Measurements on ZnO (P63mc) find a volume of 11.90 Å³/atom (298 K, diffraction).
Task: estimate the PBEsol+D3 result for zinc-blende ZnO.
Answer: volume per atom 12 Å³ per atom